Computed values

Within r2SCAN, a Ni_Pt center (next to 11 Pt and 1 Ti) in Pt₈Ti [No. 139] (12.5% Ni-doped) is found to have an electronic density of states near the Fermi level (within about 0.4 eV) of 0.853 states/eV per atom.
InLi₂O₄Sc [No. 119] was studied in PBEsol, where its me* equals 0.42 m_0.
Within HSEsol, As₂Br₃PZn₆ [No. 1] is found to have a computed bandgap energy of 1.06 eV.
A sheet of SnGeBi4Te8 [C2/m] (1 layer) was studied in r2SCAN+rVV10, where its ionization potential equals 5.08 eV.
Within PBE, the (0 1 0) surface plane of Ag₂Cl₅Na₃ [No. 71] (5.5 Å thin film) is found to have an ionization potential of 5.33 eV.
Within PBE, the (0 1 0) surface plane of As₃Ga₂In [No. 36] (3.5 Å thin film) is found to have a CBM depth below vacuum of 3.57 eV.
Within PBEsol, a V_Si⁰ center (site 2 of 7) in Si₇Sn [No. 6] (biaxially strained by -1% in the (001) plane ({10-10} in parent hexagonal indices), supercell of 32 atoms) is found to have a mean radial shift ⟨Δr⟩ of the defect's first neighbours (negative if inward) of -0.564 angstrom and a greatest distance moved by any host atom of 2.013 angstrom.
Within Stillinger-Weber (force field), Cd₂HgS₂Te [No. 156] is found to have a bulk modulus of 55 GPa.
CoIr₂ [No. 164] was studied in PW91 (remark: doubtful), where its net spin moment equals 0.51 μB/atom.
Within LDA, a V_Mo⁰ center in B₄MoNb [No. 191] (24-atom simulation cell, with respect to the elemental phases) (remark: doubtful: it includes the strain energy of another functional's geometry) is found to have an energy of formation of 0.36 eV.
Within SCAN, the (110) surface of MgWO4 [I41/amd] (4.8 Å film) (remark: doubtful: it includes the strain energy of another functional's geometry) is found to have an E_surf of 0.70 J/m².
Within PBEsol, vanadium substituting for titanium in SiTiY [No. 129] (12.5% V-doped) is found to have an electronic density of states near the Fermi level (within about 0.4 eV) of 1.061 states/eV per atom, a spin polarization near the Fermi level of -1.23 %, a net spin magnetic moment per cell of 0.211 μ_B and a maximum site-projected spin moment of 0.175 μ_B.
Within PBE, a thin film exposing the (001) face of SbZr (thickness ≈ 8 Å, As substituted for the outermost Sb) is found to have a computed bandgap energy of 0.00 eV.
A Si_Be center (6-fold site) in C15b AuBe₅ (20% Si-doped) was studied in PBE, where its a-axis lattice constant equals 6.462 angstrom, its average of the 6 shortest interatomic distances from the doping site equals 2.236 angstrom and its change in average atomic volume equals 17.80 %.
Within r2SCAN, Co₃GeNiSi [No. 6] is found to have a V/N of 11.0 Å^3/atom.
Within r2SCAN+SOC, a thin film exposing the (100) face of GaPd₂Sb (around 7 Å in thickness, indices relative to the ordered structure's axes) is found to have an electronic density of states near the Fermi level (within about 0.2 eV) of 0.424 states/eV per atom.
N substituting for O (6-fold site) in BaCuO2 [Cmcm] (25% N) was studied in r2SCAN, where its electronic density of states near the Fermi level (within about 0.4 eV) equals 0.451 states/eV per atom.
Within r2SCAN, Al₂AsP [No. 31] is found to have an a-axis lattice constant of 3.932 angstrom, a b of 6.812 angstrom, a c lattice constant of 6.462 angstrom, a crystal density of 3.067 g/cm3, a mean nearest-neighbour distance of 2.391 angstrom and a min. internuclear distance of 2.370 angstrom.
Ru substituting for Mn (site 1 of 2) in MgMn4O6 [P-1] (1 in 12) was studied in r2SCAN+rVV10, where its net spin magnetic moment per cell equals 1 μ_B and its maximum site-projected spin moment equals 3.856 μ_B.
An Oᵢ⁰ center in AuCrS₂ [No. 166] (calculated in a cell of 28 atoms) was studied in PBE, where its net spin magnetic moment per cell equals 21 μ_B and its maximum site-projected spin moment equals 2.881 μ_B.
The (112̄0) surface plane of MgO₂Zn [No. 156] (4.9 Å thin film) was studied in PBEsol, where its ionization potential equals 5.74 eV.
Within PBEsol, an I_S center (site 2 of 2) in Cd₅S₂SeTe₂ [No. 8] (substitution level 1/6) is found to have a computed gap between the highest occupied and lowest unoccupied levels of 0.000 eV.
A freestanding sheet of MoO₆W [No. 6] (2-layer) was studied in vdW-DF-C09, where its cleaving energy equals 0.49 J/m².
Within PET-OMat-S+D3(BJ) (machine-learned potential), zinc-blende indium monoantimonide [No. 216] is found to have a V/N of 35.2 Å^3/atom. In experiments on it, the volume is 34.12 Å³/atom (diffraction).